compound, space group, observed, theory, result
orthorhombic Cu₂NiGeS₄, "Fmm2, orthorhombic", Cu2NiGeS4 (I-4): band gap 1.8 eV (film), HSE06, calculated lowest direct bandgap 1.23 eV
Zr3Ni4Bi4, P-43m, -, HSE06, calculated lowest direct bandgap 1.19 eV; calculated electronic band gap Eg with SOC included 0.68 eV
monoclinic Ag₂Zn₂O₅, "P2₁/c, monoclinic", -, r²SCAN, calculated lowest direct bandgap 0.75 eV
BaFe2GeSe6, P21212, -, r²SCAN, calculated lowest direct bandgap 1.28 eV
monoclinic Sr₃GeO₄, "P2₁/m, monoclinic", -, r²SCAN, calculated lowest direct bandgap 3.36 eV
orthorhombic boron oxide, "Fdd2, orthorhombic", -, HSE06, calculated lowest direct bandgap 8.68 eV
tetragonal AgCuFe₂Se₄, "I4̄, tetragonal", -, HSEsol, calculated lowest direct bandgap 1.43 eV; calculated electronic band gap Eg with SOC included 1.34 eV; crystal density 5.59 g/cm3; energy above the convex hull of competing phases 24 meV per atom
monoclinic ZrMoO₄, "P2₁/c, monoclinic", -, r²SCAN, calculated lowest direct bandgap 0.42 eV
Mn3HTe2Br, P2221, -, HSE06, calculated lowest direct bandgap 0.94 eV
K3LiSiO4, P21/c, -, HSE06, calculated lowest direct bandgap 5.53 eV
tetragonal ZnMoS₄, "I4̄, tetragonal", -, HSE06, calculated lowest direct bandgap 1.51 eV
tetragonal Li₃Be₂(PO₄)F₄, "P4̄, tetragonal", -, r²SCAN, calculated lowest direct bandgap 7.57 eV